WMoSe4 (Pmmn) (+1% biaxial strain in the (010) plane, other dimensions held) was studied in PBE+D3(BJ), where its calculated energy band gap equals 0.79 eV. Measurements on Mo0.5W0.5Se2 (monolayer, P63/mmc) find an optical gap of 1.65 eV (monolayer, 12 K, photoluminescence).